First-principles data

1. AgAlO2 (space group Pna21), -1.2% biaxial strain in the (001) plane: HSE06 calculated band gap 2.4 eV; vs lab value: unstrained AgAlO2 (Pna21): band gap 2.95 eV (powder)
2. orthorhombic perovskite potassium metaniobate, -1.6% equibiaxial strain in (010): HSE06 calculated band gap 3.5 eV
3. BaO<sub>6</sub>PRh (space group P312): HISS calculated band gap 2.2 eV
4. triclinic CaGe<sub>2</sub>O<sub>5</sub>: PBEsol calculated band gap 2.7 eV
5. Al<sub>3</sub>As<sub>4</sub>In<sub>3</sub>Sb<sub>2</sub> (space group P3m1), at p = 2 GPa: r2SCAN+D4 calculated band gap 0.7 eV
6. ordered AlP<sub>0.8</sub>As<sub>0.2</sub> (space group I-4), at p = 2 GPa: RS-DDH calculated band gap 2.2 eV
7. Ba2HfZrO6 (space group P4/mmm): r²SCAN calculated band gap 3.9 eV
8. AlCd<sub>2</sub>KS<sub>4</sub> (space group I-42m): DD-RSH-CAM calculated band gap 3.1 eV
9. PtAgCu2 (space group Fm-3m): HSE03 calculated band gap 0.0 eV
10. Ba<sub>2</sub>MgP<sub>2</sub> (space group Cmc2<sub>1</sub>): LDA calculated band gap 0.9 eV
11. GeMgO<sub>4</sub>Pb (space group Pmc2<sub>1</sub>): HSE06 (remark: doubtful) calculated band gap 0.6 eV
12. ordered KLiCdSe<sub>1.5</sub>S<sub>0.5</sub> (space group C2): HISS+SOC calculated band gap 2.8 eV
13. S<sub>4</sub>Se<sub>2</sub>Sn<sub>3</sub> (space group P3m1): MS-PBEl calculated band gap 1.1 eV
14. Ca3BN3 (space group P4/mmm): TASK calculated band gap 1.9 eV
15. CuLa<sub>2</sub>Pt (space group Amm2): HISS calculated band gap 0.0 eV
16. Li<sub>3</sub>VO<sub>4</sub> (trilithium vanadate) (space group C2/m): HSE06 calculated band gap 2.4 eV; vs lab value: Li3VO4 (Pmn21): optical gap 3.87 eV (single crystal, UV-visible transmission edge)
17. CaF<sub>2</sub>MgS (space group P4mm), constrained to the SrMgSF<sub>2</sub> lattice: AM05 calculated band gap 3.2 eV
18. ordered KCuSe<sub>0.5</sub>Te<sub>0.5</sub> (space group P-6m2): r²SCAN calculated band gap 0.2 eV
19. Ni5Ge (space group Cmmm): HSE06 calculated band gap 0.0 eV
20. Cl<sub>5</sub>Cs<sub>2</sub>ISi (space group I4mm): DD-r2SCANH calculated band gap 4.8 eV
21. FrLuS<sub>2</sub> (space group P6<sub>3</sub>/mmc): HSEsol calculated band gap 2.9 eV
22. Sc2InAlN4 (space group P4mm): HSE06 calculated band gap 1.3 eV
23. L12 FeNi<sub>3</sub> (space group Pm-3m), -1.2% equibiaxial strain in (001): HSE06 calculated band gap 0.0 eV
24. Pd8TeS (space group P-4), -2.4% biaxial strain in the (001) plane, other dimensions held: HSE06 calculated band gap 0.0 eV
25. LuNi<sub>4</sub>Sn (space group Cmmm): HSE06 calculated band gap 0.0 eV
26. B<sub>2</sub>O<sub>4</sub>Pd (space group C2/c): HSE06 calculated band gap 1.6 eV
27. KS<sub>8</sub> (space group I4/mmm): HSE06 calculated band gap 0.0 eV
28. Ga<sub>2</sub>S<sub>6</sub>Sr<sub>3</sub> (space group I4/mmm): r²SCAN calculated band gap 0.0 eV
29. Al<sub>4</sub>As<sub>5</sub>B (space group R3m): HSE06 calculated band gap 1.1 eV
30. Rb2NaAgTiTe4 (space group C222): DD-r2SCANH calculated band gap 2.2 eV
31. At<sub>2</sub>Cd (space group P4<sub>2</sub>/nmc): r2SCAN+D3(BJ) calculated band gap 1.6 eV
32. AuIn<sub>4</sub>Pd (space group P4/mmm): r2SCAN+rVV10 calculated band gap 0.0 eV